At the PBEsol level, rhombohedral HfSc2SrO6 (R32) shows a directionally averaged hole effective mass (harmonic mean) of 0.813 m₀.
At the r²SCAN level, monoclinic Mo3W2 (C2/m) (uniaxial strain ε = -0.75% along [100]) shows a longest W–neighbour distance in the first coordination sphere of 2.746 Å and an average lateral strain of 0.213 %.
According to LDA, orthorhombic AlIn3P4 (Pmmm) has a N(E) within ~0.2 eV of EF of 0.333 states/eV per atom.
At the LDA level, a nanosheet of Sb4Se3Te3 (in-plane εxx = εyy = -3%) shows an IP of 4.86 eV.
At the revTPSS level, CaGa2 (P63/mmc) (+1% biaxial strain in the (0001) plane) shows a calculated band gap of 0.00 eV.
According to PBEsol, a nanosheet of SnGeO4 has a lattice constant a of 3.031 Å, a unit cell dimension b of 5.259 Å, an average nearest-neighbor distance of 1.963 Å, a thickness d from the bottommost to the topmost atom of 1.997 Å, a shortest Sn nearest-neighbour distance of 2.065 Å and a longest Sn–neighbour distance in the first coordination sphere of 2.087 Å.
According to SevenNet-l3i5 (machine-learned potential), Cu3Ti-type SnCu3 ((001) plane strained biaxially by +3.6%) has a volume of 14.7 Å^3/atom. Experiment gives unstrained SnCu3 (Pmmn) a volume of 14.05 Å³/atom (diffraction).
According to rSCAN, orthorhombic Hf3N2O3 (Cmcm) (pressure: 2 GPa) (remark: doubtful: the result may have an error that comes from the set-up or the analysis) has a CBM effective mass of 1.27 m₀.